Simulation summary

Within r²SCAN+U+rVV10, Na2Co2(C2O4)3·2H2O (P21/c) is found to have a largest spin moment within a sphere of 2.62 μB and a best other order less best altermagnet of -4.1 meV per magnetic atom.
KMoCl<sub>6</sub> (Cm) was studied in r²SCAN+U+rVV10, where its largest spin moment within a sphere equals 0.76 μB.
Co<sub>2</sub>RhIr<sub>9</sub> (P4/mmm) was studied in r2SCAN, where its largest spin moment within a sphere equals 2.05 μB.
Within r2SCAN, ScCoGa (C2/m) is found to have a largest spin moment within a sphere of 1.29 μB.
NiCoTe<sub>2</sub> (Ibam) was studied in r²SCAN+rVV10, where its largest spin moment within a sphere equals 1.81 μB.
K2YUSe4 (P2/m) was studied in r²SCAN+rVV10, where its largest spin moment within a sphere equals 2.66 μB.
MnRh<sub>4</sub>Ge<sub>2</sub> (R-3m) was studied in r2SCAN, where its largest spin moment within a sphere equals 3.74 μB.
Gd<sub>3</sub>MgAlS<sub>7</sub> (P6<sub>3</sub>) was studied in r2SCAN, where its largest spin moment within a sphere equals 6.98 μB, its mean spin splitting in the top 1 eV of filled states equals 0.009 eV, its mean spin splitting in the bottom 1 eV of empty states equals 0.005 eV and its best other order less best altermagnet equals 0.1 meV per magnetic atom.
Within r2SCAN, Y<sub>4</sub>HfCo<sub>5</sub> (P4/mmm) is found to have a largest spin moment within a sphere of 1.42 μB.
Within r2SCAN, NbVIr<sub>2</sub> (P4/mmm) is found to have a largest spin moment within a sphere of 0.82 μB.
Rb3U3Ge2O13 (P-62c) was studied in r²SCAN+U, where its largest spin moment within a sphere equals 0.91 μB, its mean spin splitting in the top 1 eV of filled states equals 0.000 eV, its mean spin splitting in the bottom 1 eV of empty states equals 0.003 eV and its best other order less best altermagnet equals 0.0 meV per magnetic atom.
Within r2SCAN, Mn<sub>13</sub>Si<sub>2</sub> (P-1) is found to have a largest spin moment within a sphere of 3.51 μB.
Y<sub>3</sub>ScMg (C2/m) was studied in r2SCAN, where its largest spin moment within a sphere equals 0.38 μB.
PbCo(SeO<sub>3</sub>)<sub>2</sub> (Pna2<sub>1</sub>) was studied in r²SCAN+U, where its largest spin moment within a sphere equals 2.60 μB, its mean spin splitting in the top 1 eV of filled states equals 0.010 eV, its mean spin splitting in the bottom 1 eV of empty states equals 0.010 eV and its best other order less best altermagnet equals 0.2 meV per magnetic atom.
MgFeB<sub>4</sub> (Cmmm) was studied in r2SCAN, where its largest spin moment within a sphere equals 1.05 μB.
Within r²SCAN+U, In<sub>2</sub>CrF<sub>6</sub> (P-1) is found to have a largest spin moment within a sphere of 3.11 μB.
Within r2SCAN, W2Co3Rh3 (Amm2) is found to have a largest spin moment within a sphere of 1.48 μB.
SrFe2B6 (Immm) was studied in r2SCAN, where its largest spin moment within a sphere equals 1.63 μB.
K3 Te4 U1 (P2/c) was studied in r²SCAN+rVV10, where its largest spin moment within a sphere equals 1.71 μB.
Ca<sub>3</sub>Cu<sub>2</sub>O<sub>4</sub>Cl<sub>2</sub> (I4/mmm) was studied in r²SCAN+U, where its largest spin moment within a sphere equals 0.57 μB.
Zr<sub>4</sub>Fe<sub>7</sub>Ge<sub>6</sub> (Im-3m) was studied in r2SCAN, where its largest spin moment within a sphere equals 2.53 μB.
HfVAl (Amm2) was studied in r2SCAN, where its largest spin moment within a sphere equals 1.94 μB.
MnFeAl2 (Pmm2) was studied in r2SCAN, where its largest spin moment within a sphere equals 3.11 μB.
VNiAs (Pnma) was studied in r2SCAN, where its largest spin moment within a sphere equals 1.80 μB and its best other order less best altermagnet equals -57 meV per magnetic atom.
Within r2SCAN, Ta<sub>2</sub>WFe (Fm-3m) is found to have a largest spin moment within a sphere of 1.66 μB.
Within r2SCAN, Mn<sub>3</sub>GeC (Pm-3m) is found to have a largest spin moment within a sphere of 3.00 μB.
Within r²SCAN+rVV10, CoC<sub>4</sub>N<sub>2</sub>H<sub>4</sub>Cl<sub>2</sub> (Cmmm) is found to have a largest spin moment within a sphere of 2.55 μB.
Within r2SCAN, TiV2Ni9 (P4/mmm) is found to have a largest spin moment within a sphere of 1.13 μB.
Within r2SCAN, CeAgAs<sub>2</sub> (P4/nmm) is found to have a largest spin moment within a sphere of 0.78 μB. Experiment gives CeAgAs2 (orthorhombic HfCuSi2 derivative, Pbcm) an ordered moment of 1 μB (powder, for Ce, neutron diffraction).
manganese(II) sulfate (Pmn2<sub>1</sub>) was studied in r²SCAN+U, where its largest spin moment within a sphere equals 4.27 μB and its best other order less best altermagnet equals -2.0 meV per magnetic atom. As measured, MnSO4 (orthorhombic, Cmcm) has an ordered moment of 4.8 μB (for Mn, 4.2 K).
Sc<sub>4</sub>ZrIn<sub>2</sub> (P-1) was studied in r2SCAN, where its largest spin moment within a sphere equals 0.25 μB.
Within r2SCAN, PuIr<sub>2</sub>Si<sub>2</sub> (P4/nmm) is found to have a largest spin moment within a sphere of 4.75 μB.